| crystal | symmetry | case | observed | theory | remark | V/N [Å³ per atom] |
|---|---|---|---|---|---|---|
| InGaBi₂S₂ | Cm, #8 | - | - | HSE06+D3(BJ) | - | 26.4 |
| ZrPt₂Se₅Te | Cm, #8 | - | - | r2SCAN+D3(BJ) | - | 24.2 |
| K₄SnPbSe₂Te₂ | Pm, #6 | - | - | GGA-PBEsol | - | 39.2 |
| Ti₂AuC MAX phase | - | - | - | GGA-PBEsol | - | 13.5 |
| copper gallium diselenide (CuGaSe₂) | P3m1, #156 | - | CuGaSe2 (I-42d): volume 21.76 Å³/atom (293 K, diffraction) | r²SCAN | - | 22.1 |
| In₂Al₂PBi₃ | P4̄m2, #115 | - | - | GGA-PBEsol | - | 31.6 |
| ordered W₀.₂₅Mo₀.₇₅N | P3̄m1, #164 | - | - | r2SCAN+SOC | - | 10.0 |
| Sr₂Ir₂Zn₃Cd | Pm, #6 | - | - | HSE | - | 23.7 |
| SrN₃Cl | P2₁/m, #11 | - | - | vdW-DF-cx | - | 16.5 |
| ordered AlSe₀.₇₅S₀.₂₅ | Cm, #8 | - | - | HSE06+D3(BJ) | - | 23.0 |
| CaLa₂Zn | P4/mmm, #123 | +1.6% biaxial strain in the (100) plane | - | r²SCAN | - | 34.7 |
| HfTi2Ir9 | P-3m1 | - | - | DFT-LDA | - | 14.1 |
| thorium nitride bromide (ThNBr) | P4/nmm, #129 | -1% biaxial strain in the (001) plane | - | GGA-PBEsol | doubtful: it relaxed to a cell whose proportions differ from the given one's by over 8% | 20.7 |
| ZrPdTe₄ | P3̄m1, #164 | - | - | rSCAN | - | 29.1 |
| Ta₂Ni₃Ir | R3̄m, #166 | - | - | r2SCAN+rVV10 | - | 13.3 |
| BeCu₂BrCl₃ | Cm, #8 | - | - | r²SCAN | - | 21.0 |
| PdAg₂Sn₄ | R3̄m, #166 | - | - | GGA-PBEsol | - | 22.6 |
| YScHf2Ag2 | P-1 | - | - | HSEsol | - | 21.6 |
| Lu₂TaNbO₈ | P2, #3 | - | - | MACE-MPA-0+D3(BJ) (machine-learned potential) | - | 11.8 |
| LiRu₂B₂ | P4/mbm, #127 | - | - | HSE | - | 9.4 |
| ordered SnSe₀.₅S₀.₅ | Pmc2₁, #26 | - | - | DFT-LDA | - | 24.0 |
| RuNO₂F₆ | Cmmm, #65 | at 4.5 GPa | - | r2SCAN+rVV10 | - | 11.1 |
| NiPtCu8 | P4/m | +0.8% biaxial strain in the (001) plane | - | GGA-PBEsol | - | 11.7 |
| NbHfCN | R3m, #160 | - | - | r2SCAN+rVV10 | - | 11.4 |
| Ba5SrTe2Se4 | C2/m | - | - | r²SCAN | - | 38.0 |
| BaLaAgS₃ | Cmcm, #63 | -1.5% uniaxial strain along [001] | - | r²SCAN | - | 26.2 |
| trigonal barium disilicide | P3̄m1, #164 | - | volume 25.20 Å³/atom (diffraction) | MS-B86bl | - | 25.7 |
| Ir₄Co | I4/m, #87 | - | - | HSE | - | 13.7 |
| SnSiC | P3̄m1, #164 | -3% uniaxial strain along [1-100] | - | GGA-PBEsol | - | 17.3 |
| HfGeN2O | I4mm | - | - | MS0 | - | 15.1 |
| CaLaIr₂ | Fm3̄m, #225 | - | - | optB88-vdW | - | 21.5 |
| anti-ThCr2Si2-type La₂BiO₂ | - | +1.6% biaxial strain in the (001) plane | - | GGA-PBEsol | - | 23.3 |